DFT results

GdYCr2O8 [I-4m2] / HSE06 / magnitude of the largest Gd magnetic moment within atomic spheres 6.89 μ_B / magnitude of the largest Cr magnetic moment within atomic spheres 0.80 μ_B
SrIrSb [C2/m], iridium-193 Mössbauer spectra / r2SCAN+rVV10 / quadrupole splitting (QS) at the Ir site 4.59 mm/s / EFG Vzz (Ir) 28.0 ×10²¹ V/m² / EFG asymmetry parameter η at the Ir site 0.63
Ba2AuBi5 [I4mm] / r2SCAN+rVV10 / EFG Vzz (Au) 18.3 ×10²¹ V/m² / EFG asymmetry parameter η at the Au site 0.00
Sr2YGaS5 [Cmc21] / r2SCAN / root-mean-square displacement of Sr along one axis at 298 K 0.107 Å / root-mean-square displacement of Y along one axis at 298 K 0.089 Å / root-mean-square displacement of Ga along one axis at 298 K 0.096 Å / root-mean-square displacement of S along one axis at 298 K 0.097 Å
Bi3AuO6 [Cmc21], 197Au Mössbauer spectrum / r2SCAN / quadrupole splitting (QS) at the Au site 2.06 mm/s / EFG Vzz (Au) 19.2 ×10²¹ V/m² / EFG asymmetry parameter η at the Au site 0.28
MnCu4Zn [C2/m] / r2SCAN+SOC / MAE/V 0.0079 MJ/m³ / MCA energy 0.0036 meV per magnetic atom
Cr2GeC MAX phase [P63/mmc] / r2SCAN+SOC / orbital contribution to the Cr magnetic moment with spins oriented along the c axis -0.017 μ_B / orbital contribution to the Ge magnetic moment with spins oriented along the c axis 0.004 μ_B / chromium orbital moment m_orb for S ∥ a -0.009 μ_B / germanium orbital moment m_orb for S ∥ a -0.001 μ_B
BaCaMg2Ni [P4/mmm] / r2SCAN / EFG Vzz (Mg) -3.06 ×10²¹ V/m² / EFG asymmetry parameter η at the Mg site 0.15 / absolute value of the nuclear quadrupole coupling constant of magnesium 14.7 MHz / highest Mg NQR frequency 4.40 MHz
stibnite Sb2S3 [Pnma], O on S's site, site 4c at 0.2 0.25 0.31, in the growth that favours it most / r2SCAN+rVV10 with HSE06 band edges / E_f(q = +2, EF = E_VBM) 0.81 eV / E_f(q = 0, EF = E_VBM) 0.69 eV
K3ErBi2S6 [C2/m] / HSE06 (remark: 4f levels left out) / bandgap calculated with spin–orbit coupling (SOC) 2.21 eV / theoretical direct band gap with SOC 2.22 eV
Zr2FePdBi2 [I-42d], holes / HSE06+SOC / S (900 K, doping 1e+18 cm⁻³) 266 μV K⁻¹ / S (900 K, doping 1e+19 cm⁻³) 597 μV K⁻¹ / S (900 K, doping 1e+20 cm⁻³) 415 μV K⁻¹ / S (900 K, doping 1e+21 cm⁻³) 224 μV K⁻¹
palladium monohydride (PdH) [Fm-3m], single point on the r2SCAN geometry / RPA / bulk modulus K 200 GPa; vs measured: bulk modulus = 187 GPa (polycrystal, X-ray diffraction in a diamond anvil cell)
DyCuW2O8 [P-1] / r2SCAN / polaronic hole mass 11 m_e
Y3Au2In [P4/mmm] / r2SCAN / EFG Vzz (Au) 3.54 ×10²¹ V/m² / EFG asymmetry parameter η at the Au site 0.00 / absolute value of the nuclear quadrupole coupling constant of gold 46.8 MHz / highest Au NQR frequency 23.4 MHz
rhombohedral perovskite lanthanum aluminum oxide, aluminum vacancy next to a fluorine atom occupying an oxygen lattice site / HSE06 (remark: the host may rearrange around F_O–v_Al(0); a level of F_O–v_Al may be missing) / metastable (0/-) level relative to the valence band maximum 1.18 eV / metastable (0/-) level's depth below the conduction band minimum 4.28 eV
CsSmSiS4 [P212121] / r2SCAN+rVV10 / root-mean-square displacement of Cs along one axis at 298 K 0.162 Å / root-mean-square displacement of Sm along one axis at 298 K 0.103 Å / root-mean-square displacement of Si along one axis at 298 K 0.101 Å / root-mean-square displacement of S along one axis at 298 K 0.113 Å
Ruddlesden–Popper Ba3Sn2O7, barium-on-tin antisite defect, growth conditions most conducive to defect formation / r2SCAN with HSE06 band edges (remark: further charges may be stable) / ΔHf (EF = E_VBM + Eg/2) 4.68 eV
B2 YIr [Pm-3m] / r2SCAN / antiferromagnetic ordering temperature 79 K / MFA critical temperature Tc 107 K / paramagnetic Curie–Weiss temperature 101 K / total magnon bandwidth W_mag 661 meV
SrPtN [P4/mmm] / r2SCAN / VLT (10 nm film) 53 %
zinc tantalate (ZnTa2O6) [Pbcn], chlorine atom occupying an oxygen lattice site, defect on 8d at 0.22, 0.46, 0.57, under the growth conditions where it forms most easily / r2SCAN with HSE06 band edges (remark: further charges may be stable) / ΔHf (EF = E_VBM + Eg/2) 0.50 eV
Rb6OCl3 [R-3c] / r2SCAN+rVV10 / average partial charge on rubidium by Bader partitioning 0.76 e / average partial charge on oxygen by Bader partitioning -1.49 e / average partial charge on chlorine by Bader partitioning -0.89 e
Sc2TaNbC4 [P2/m] / r2SCAN / first (lowest) plasmon energy 17.55 eV / width of the hyperbolic region 0.00 eV
LaInO3(110) on trigonal GeO2(10-10) / r2SCAN+rVV10 / separation work 1.62 J m-2 / minimum interfacial distance 1.79 Å / dipole potential step across the interface -1.42 eV
baddeleyite-type niobium(V) oxynitride [P21/c], cobalt atom occupying a niobium lattice site, in equilibrium with the host's decomposition products / r2SCAN with HSE06 band edges (remark: further charges may be stable) / E_f(q = +2, EF = E_VBM) 5.37 eV / E_f(q = +1, EF = E_VBM) 5.20 eV / E_f(q = 0, EF = E_VBM) 5.87 eV / E_f(q = -1, EF = E_VBM) 7.07 eV / E_f(q = -2, EF = E_VBM) 8.46 eV / E_f(q = -3, EF = E_VBM) 10.38 eV
Sr2BN2Br [R-3m], at 300 K / r2SCAN / percent of heat-carrying phonon scattering due to four-phonon processes 15 / percentage contribution of tunneling to thermal conductivity 1
NbAs(001) on AgSbF6(100) / r2SCAN+rVV10 / dipole potential step across the interface -0.66 eV
Ca2GaGeP [P21/m], n-type conduction / r2SCAN+SOC (remark: The undoped crystal's own electrons and holes change the coefficient by 10 μV/K or more up to 10¹⁹ per cm³ at 300 K, up to 10²⁰ at 600 K and up to 10²⁰ at 900 K, and the second set's often at heavier doping and lower temperature too. Those values, of which some even have their sign reversed, hang on the gap, and on giving electrons and holes the same relaxation time. r2SCAN usually makes a gap too narrow. HSE06 gives these bands a gap of 0.34 eV) / S (300 K, doping 1e+18 cm⁻³) 14 μV K⁻¹
CrIrO4 [P2/c] / r2SCAN+U / EFG Vzz (Ir) 15.0 ×10²¹ V/m² / EFG asymmetry parameter η at the Ir site 0.51
rubidium lanthanum tungstate (RbLaW2O8) [C2/m], tungsten-on-lanthanum antisite defect, growth conditions most conducive to defect formation / r2SCAN with HSE06 band edges / E_f(q = -3, EF = E_VBM) 17.62 eV
Au2B2SeS3 [C2] / r2SCAN / EFG Vzz (Au) 30.2 ×10²¹ V/m² / EFG asymmetry parameter η at the Au site 0.11 / absolute value of the nuclear quadrupole coupling constant of gold 400 MHz / highest Au NQR frequency 200 MHz / EFG Vzz (B) -0.29 ×10²¹ V/m²
ZrPt2Zn3 [P6/mmm] / r2SCAN / EFG Vzz (Pt) 8.07 ×10²¹ V/m² / EFG asymmetry parameter η at the Pt site 0.00
BaNi(SO4)2 [C2/m], absolute temperature 300 K / r2SCAN+U / frequency at which the normalised accumulated lattice thermal conductivity for 100 nm crystallites reaches 50% 87 cm⁻¹